- rhombohedral ScPd₂Ga₄ (R-3m, No. 166): HSE06 density of states within about 0.2 eV of the Fermi energy 0.270 states/eV per atom, G_VRH 34.90 GPa, Young's modulus (Voigt–Reuss–Hill average) 94.55 GPa, C11 178.7 GPa, C12 93.90 GPa, C13 70.37 GPa
- triclinic C₁₅H₂₆O₃S (P1, No. 1): HSE06+D3(BJ) calculated band gap 5.74 eV
- hexagonal Co₆HfGe₄ (P-6m2, No. 187): HSE06 formation energy -0.02 eV/atom
- V6WFe (Amm2), -0.5% biaxial strain in the (001) plane: r2SCAN+rVV10 mean atomic volume 12.9 Å³ per atom
- tetragonal YBiO₄ (I4₁/amd, No. 141): PET-OMat-S (machine-learned potential) mean atomic volume 16.1 Å³ per atom
- tetragonal Hf₃MoC₄ (I4/mmm, No. 139): PBEsol density of states within about 0.2 eV of the Fermi energy 0.346 states/eV per atom, G_VRH 198.9 GPa, Young's modulus (Voigt–Reuss–Hill average) 480.4 GPa, C11 601.1 GPa, C12 113.0 GPa, C13 114.1 GPa
- trigonal Nb₃Co₈Pt (P3m1, No. 156), under an applied pressure of 12 GPa: r²SCAN relative change in volume ΔV/V0 -5.030 %
- cubic TiCo (Pm-3m, No. 221), uniaxial strain ε = -1.2% along [111]: PET-OMat-S (machine-learned potential) mean atomic volume 13.2 Å³ per atom
- monoclinic Rb₂BaPb₂Te₄ (C2/m, No. 12): AM05 (remark: doubtful: it includes the strain energy of another functional's geometry) formation energy -0.95 eV/atom
- C12H12S4 (P21/c): r2SCAN+D3(BJ)-ATM mean atomic volume 10.2 Å³ per atom [experimental value: volume = 10.66 Å³/atom (296 K, diffraction)]
- monoclinic CrRu₂Ir₆ (C2/m, No. 12): PBEsol B0 365 GPa
- tetragonal Bi₂O₂Se (I4/mmm, No. 139), uniaxial strain ε = -0.75% along [100]: LAK (remark: doubtful: the result may have an error that comes from the set-up or the analysis) electron effective mass 0.20 m0 [experimental value: unstrained Bi2O2Se (I4/mmm): electron mass = 0.37 m_e (along c)]